Simulation summary

SnZrSe4 (space group I-4, #82)
functional: PBE
mean electron mass: 0.72 electron masses

rock-salt magnesium selenide
functional: WC
volume: 20.3 Å³ per atom

SnSeTe (space group P6_3mc, #186)
functional: rev-vdW-DF2
lowest optical phonon at the zone centre (negative if imaginary): -49.20 cm⁻¹

As2Se3 (arsenic(III) selenide), sheet, uniaxial Δa/a_0 = -1.2%, with a the shortest lattice vector
functional: WC
electron affinity: 4.27 eV

NbAl2 (space group Fm-3m, #225)
functional: PBE
volume: 20.3 Å³ per atom

C7Si (space group P3m1, #156)
functional: r²SCAN
calculated band gap: 1.76 eV

ordered Hf0.125Ti0.875Si (space group Pm, #6)
functional: PET-OMat-S (machine-learned potential)
lowest optical phonon at the zone centre (negative if imaginary): 120.3 cm⁻¹

CrF2 (space group P21/c), +0.75% uniaxial strain along [100]
functional: r²SCAN
lattice constant a: 3.572 Å
lattice constant b: 4.668 Å
lattice constant c: 5.530 Å
density: 3.839 g/cm³
mean distance to the nearest neighbour: 1.981 Å
shortest distance from F to its first shell of neighbours: 1.981 Å
observed: CrF2 (P21/c): a = 3.513, b = 4.713, c = 5.565 Å (293 K, powder XRD, on the paper's own axes); unstrained CrF2 (P21/c): density = 3.79 g/cm³ (298 K)